Computed values

- CaCu$_2$Ag$_2$ (I4/mmm, No. 139): MS-B86bl calculated band-gap energy 0.00 eV
- BaTa2O6 (P-31m), +0.8% biaxial strain in the (0001) plane: r2SCAN min. optical phonon freq. at Γ (imag. as negative) 22.34 1/cm, mean κ$_{lat}$ (T = 300 K) 3.755 W/m·K, κ$_{lat}$ ⊥ c at room temperature 4.625 W/m·K, c-axis κ$_{lat}$ at room temperature 2.015 W/m·K, κ$_l$,avg (300 K, no isotope scattering) 3.760 W/m·K
- NbWSSe$_3$ (P3m1, No. 156): r²SCAN+D3(BJ) formation energy -0.87 eV/atom
- fergusonite LuNbO4 (C2/c): RS-DDH calculated direct band gap 5.809 eV
- Cu2GaAlO4 (P-6m2): r2SCAN (remark: doubtful: two programs disagree under PBEsol) direction-averaged hole mass m$_h$ (harmonic mean) 3.187 m0
- GeSb2Te4 (R3m), +3% uniaxial strain along [11-20], other dimensions held: optB88-vdW calculated band-gap energy 0.24 eV
- ordered Cs$_{0.75}$K$_{0.25}$HS (R3m, No. 160): PBEsol formation energy -0.79 eV/atom
- CrNb (Pm-3m, No. 221), on the lattice of TiNb: r²SCAN+SOC average DOS within approximately ±0.2 eV of the Fermi level 1.142 states/eV per atom, maximum local spin moment 1.981 μ_B, largest magnitude of the atomic orbital moment μ$_L$ 0.022 μ_B
- CaWO$_4$ (P2/c, No. 13): DD-RSH-CAM calculated band-gap energy 6.08 eV
- ScAgO$_2$ (P6$_3$/mmc, No. 194), -0.5% biaxial strain in the (0001) plane: HSE06 calculated band-gap energy 3.35 eV [experimental value: unstrained ScAgO2 (R-3m): optical gap = 3.8 eV (powder, diffuse reflectance)]
- K4SeSO6 (P3m1), -1% biaxial strain in the (0001) plane: HSE06+BSE electron–hole binding energy of the lowest direct excitonic state 2.028 eV, lowest optically allowed excitonic transition energy 4.176 eV, refractive index n at 589 nm with electron-hole interaction 1.730
- orthorhombic SnS (Pnma, No. 62), -3.6% biaxial strain in the (010) plane, other dimensions held: B1WC calculated band-gap energy 1.27 eV [experimental value: unstrained SnS (orthorhombic, Pnma): band gap = 1.1 eV (approximate)]
- Pt$_2$NiCuAl$_2$ (R3m, No. 160): HSE06 (remark: without LO-TO splitting) top zone-centre optical mode 330 1/cm
- La$_6$SbAs$_2$Te$_3$ (C2/m, No. 12): PET-MAD-S 1.6 (machine-learned potential) Hill-averaged shear modulus G$_H$ 29.03 GPa, Young's modulus E in the Hill approximation 74.45 GPa, highest Γ-point phonon frequency of the simulation cell 153.4 1/cm, mixing energy relative to La$_2$AsTe and La$_2$SbTe in the P4/mmm structure -3.842 meV atom⁻¹, Poisson's ratio (Voigt–Reuss–Hill average) 0.282, aggregate compressional wave velocity V$_P$ 3.901 km/s
- BeO (Pm-3n): r²SCAN+rVV10 calculated direct band gap 5.633 eV [experimental value: BeO (wurtzite, P63mc): band gap = 10.6 eV]
- Cd$_2$GeTe$_4$ (I-4, No. 82): PET-MAD-S 1.6 (machine-learned potential) (remark: without LO-TO splitting) top zone-centre optical mode 230 1/cm
- Na2ZnSnSeS3 (Cm): MS-B86bl calculated direct band gap 1.641 eV
- Cs$_2$Rb$_2$BeP$_2$ (R-3m, No. 166): BEEF-vdW effective mass of electrons 0.31 m0
- AlYZn$_4$ (P6/mmm, No. 191): r2SCAN average DOS within approximately ±0.2 eV of the Fermi level 0.277 states/eV per atom, directionally averaged bare plasma frequency 5.222 eV, Drude ħω_p (ab-plane component) 5.168 eV, intraband plasma frequency ω$_p$ (E ∥ c) 5.330 eV, (ρλ)_avg over directions 15.34 10⁻¹⁶ Ω m², ρλ perpendicular to the c-axis 15.95 10⁻¹⁶ Ω m²
- ordered Cd$_{0.25}$Hg$_{0.25}$Zn$_{0.5}$Te (P-4m2, No. 115): HSE06 formation energy -0.52 eV/atom
- rock-salt SrSe (Fm-3m, No. 225), -3.6% biaxial strain in the (001) plane: mBEEF energy relative to the unstrained structure 32.76 meV atom⁻¹, ⟨σ$_∥$⟩ (tension positive) -4.895 GPa
- Cu$_2$SnSb$_2$ (R-3m, No. 166): PET-OMat-S (machine-learned potential) min. optical phonon freq. at Γ (imag. as negative) 33.48 1/cm
- ordered PbSe$_{0.5}$S$_{0.25}$Te$_{0.25}$ (Pm, No. 6): r2SCAN (remark: doubtful: it relaxed to a cell whose proportions differ from the given one's by over 8%) relative permittivity ε$_r$ (electronic contribution, averaged over directions) 9.800, long-wavelength refractive index n$_∞$ averaged over polarisation directions 3.131
- CoRh$_2$Pt (I-4m2, No. 119): PBEsol formation energy 0.00 eV/atom